Computed values

Li₃C₂I (R3m, rhombohedral) by r2SCAN -> mean atomic volume 19.0 Å^3/atom
W₂RhZn (P4/nmm, tetragonal), no spin by r2SCAN -> mean atomic volume 14.8 Å^3/atom
CrVO₄ (Pmn2₁, orthorhombic) by r2SCAN+U -> mean atomic volume 9.9 Å^3/atom [experimental value: CrVO4 (Cmcm): volume = 11.38 Å³/atom (diffraction)]
Ba₄SiP₄ (P4₂/nmc, tetragonal) by LAK -> mean atomic volume 31.8 Å^3/atom